{"compound": "TiCrC2", "space_group": "R-3m", "method": "MS2", "remark": "doubtful: it includes the strain energy of another functional's geometry", "heat of formation [eV per atom]": -0.3}
{"compound": "AsK4PZn", "space_group": "No. 160", "method": "r2SCAN", "remark": "doubtful: it includes the strain energy of another functional's geometry", "heat of formation [eV per atom]": -0.6}
{"compound": "ordered In0.5Ga0.5P", "space_group": "No. 156", "method": "r2SCAN+rVV10", "remark": "doubtful: it includes the strain energy of another functional's geometry", "heat of formation [eV per atom]": -0.4}
{"compound": "AlN3ScY", "space_group": "No. 156", "method": "PET-OMAD-S (machine-learned potential)", "heat of formation [eV per atom]": -1.6}
{"compound": "Ti2IrAl", "space_group": "P4/mmm", "method": "PBEsol", "heat of formation [eV per atom]": -0.6}
{"compound": "titanium(IV) oxide(B)", "method": "MACE-MPA-0+D3(BJ) (machine-learned potential)", "heat of formation [eV per atom]": -3.2, "expt.": "TiO2 (phase not stated): formation enthalpy -944.7 kJ/mol (298 K)"}
{"compound": "Ge4NbTa2Ti", "space_group": "No. 119", "method": "PBE", "remark": "doubtful: it includes the strain energy of another functional's geometry", "heat of formation [eV per atom]": -0.1}
{"compound": "RuAgCu2", "space_group": "P3m1", "method": "vdW-DF2", "heat of formation [eV per atom]": 0.2}
{"compound": "PtNiSi4", "space_group": "R-3m", "method": "PET-OMat-S (machine-learned potential)", "heat of formation [eV per atom]": -0.4}
{"compound": "Se4Tl3V", "space_group": "No. 217", "method": "PBEsol", "heat of formation [eV per atom]": -0.5}
{"compound": "CuInS2", "space_group": "No. 156", "method": "LDA", "heat of formation [eV per atom]": -0.5, "expt.": "CuInS2 (I-42d): formation enthalpy -222 kJ/mol (give or take 0.034, from 902 to 1,110 K, by Knudsen-cell mass spectrometry)"}
{"compound": "AlMoN2", "space_group": "No. 156", "method": "PBE", "remark": "doubtful: it includes the strain energy of another functional's geometry", "heat of formation [eV per atom]": -0.7}
{"compound": "rock-salt strontium monotelluride", "method": "PBE", "heat of formation [eV per atom]": -1.7}
{"compound": "F3HNa4", "space_group": "No. 221", "method": "PBE", "heat of formation [eV per atom]": -2.2}
{"compound": "HfZrCSi", "space_group": "P4/mmm", "method": "r2SCAN", "heat of formation [eV per atom]": -0.5}
{"compound": "Ge2MoTi", "space_group": "No. 99", "method": "PET-MAD-S 1.6 (machine-learned potential)", "heat of formation [eV per atom]": -0.3}
{"compound": "AlCu3La2O6", "space_group": "No. 12", "method": "SevenNet-l3i5 (machine-learned potential)", "heat of formation [eV per atom]": -2.1}
{"compound": "ordered Sc0.5Al0.5N", "space_group": "No. 115", "method": "PBEsol", "heat of formation [eV per atom]": -1.5}
{"compound": "Ga2AlP2N", "space_group": "I-4m2", "method": "PET-OMat-S (machine-learned potential)", "heat of formation [eV per atom]": -0.3}
{"compound": "CSiW2", "space_group": "No. 25", "method": "PBE", "heat of formation [eV per atom]": 0.1}
{"compound": "CaRh2Si2", "space_group": "No. 139", "method": "r2SCAN", "remark": "doubtful: it includes the strain energy of another functional's geometry", "heat of formation [eV per atom]": -1.0}
{"compound": "GaB2As2Sb", "space_group": "I-4m2", "method": "PBEsol", "heat of formation [eV per atom]": 0.1}
{"compound": "AlBPSb", "space_group": "No. 156", "method": "PET-MAD-S 1.6 (machine-learned potential)", "heat of formation [eV per atom]": -0.2}
{"compound": "Al3B8Hf", "space_group": "No. 191", "method": "PBEsol", "heat of formation [eV per atom]": -0.2}